Computed values

compound, symmetry, case, experimental value, theory, remark, volume [Å³ per atom]
W2SSe3, P3m1, -0.5% uniaxial strain along [1-100], -, GFN1-xTB (tight binding), -, 18.3
cubic boron monoarsenide, #216, -, volume = 13.63 Å³/atom (diffraction), rev-vdW-DF2, -, 13.9
rock-salt strontia, -, -, volume = 14.99 Å³/atom (diffraction), PBE+D3, doubtful, 17.1
wurtzite mercuric telluride, -, +1.2% biaxial strain in the (11-20) plane, unstrained HgTe (F-43m): volume = 34.01 Å³/atom (diffraction), BLYP, -, 40.9
HgS (mercuric sulfide), #186, -, HgS (F-43m): volume = 25.05 Å³/atom (diffraction), PET-OMat-S+D3(BJ) (machine-learned potential), -, 26.0
zincochromite (zinc chromite), -, -, "volume = 10.32 Å³/atom (298 K, diffraction)", rigid-ion Morse (force field), not the ground state, 10.4
WTiO4, #119, at 20 GPa, -, PBEsol, -, 9.9
LaAlO3 (lanthanum aluminum oxide), #74, -, LaAlO3 (Pm-3m): volume = 11.08 Å³/atom (diffraction), PBE, -, 11.2
TaAsBr, R3m, at 1 GPa, -, optB88-vdW, -, 21.4
AlIn2GaAs4, P-42m, -0.8% uniaxial strain along [001], -, SevenNet-l3i5 (machine-learned potential), -, 26.6
CdHgTe2, #156, -, -, PBE, -, 36.6
YN, F-43m, -, YN (Fm-3m): volume = 14.50 Å³/atom (diffraction), PBEsol, -, 17.8